{"formula": "TiCo4Al3", "sg": "I4/mmm", "xc": "SOGGA", "volume [Å³ per atom]": 11.5}
{"formula": "KAlSbH", "sg": "R3m", "case": "-1% biaxial strain in the (0001) plane", "xc": "GGA-PBEsol", "volume [Å³ per atom]": 25.2}
{"formula": "CO2", "sg": "R-3c", "case": "at 2 GPa", "xc": "r2SCAN+D3(BJ)", "lattice constant a [Å]": 9.359, "lattice constant c [Å]": 11.56, "density [g/cm³]": 2.000, "mean distance to the nearest neighbour [Å]": 1.159, "shortest distance from O to its first shell of neighbours [Å]": 1.159, "longest distance from O to its first shell of neighbours [Å]": 1.159, "experimental value": "CO2 (solid, Pa-3) at ambient pressure: density = 1.594 g/cm³ (173 K)"}
{"formula": "MgY2ScN", "sg": "P4/mmm", "xc": "SevenNet-0 (machine-learned potential)", "energy of formation [eV per atom]": -0.83}
{"formula": "baddeleyite-type NbNO", "xc": "DD-RSH-CAM", "computed band gap [eV]": 2.93, "experimental value": "NbNO (P21/c): optical gap = 2.1 eV (at an unstated temperature, on a film)"}
{"formula": "Sr3CaSn2O8", "sg": "Pm", "xc": "r²SCAN", "mean electron mass [electron masses]": 0.38}
{"formula": "CsRbSr2As2", "sg": "P4mm", "xc": "PET-MAD-S 1.6 (machine-learned potential)", "lowest optical phonon at the zone centre (negative if imaginary) [cm⁻¹]": 29.78}
{"formula": "Sr4ZrPb3O12", "sg": "P-1", "case": "+1.6% biaxial strain in the (010) plane", "xc": "GGA-PBEsol", "remark": "without LO-TO splitting", "top optical phonon [cm⁻¹]": 664}
{"formula": "TaMoGe2Si2", "sg": "C2/m", "xc": "MACE-MPA-0 (machine-learned potential)", "shear modulus (Hill average) [GPa]": 129.3, "Young's modulus (Hill average) [GPa]": 311.8, "Poisson's ratio (Hill average)": 0.206, "longitudinal speed of sound in a polycrystal [km/s]": 6.284, "transverse speed of sound in a polycrystal [km/s]": 3.825, "elastic Debye temperature [K]": 510.3}
{"formula": "barium tritelluride", "sg": "C2/m", "xc": "LDA", "energy of formation [eV per atom]": -0.89}
{"formula": "CaCu3", "sg": "R-3m", "xc": "r²SCAN", "density of states within about 0.2 eV of the Fermi level [states/eV per atom]": 0.384, "mean Fermi velocity [10⁵ m/s]": 7.437, "Drude plasma energy (mean over directions) [eV]": 6.110, "Drude plasma energy (in the basal plane) [eV]": 6.987, "Drude plasma energy (along c) [eV]": 3.792, "resistivity times mean free path, ρλ (mean over directions) [10⁻¹⁶ Ω m²]": 11.28}
{"formula": "InGaAl2Sb3As", "sg": "Cm", "xc": "r²SCAN", "mean distance from As to its 4 nearest neighbours [Å]": 2.558, "mean distance from Sb to its 4 nearest neighbours [Å]": 2.698}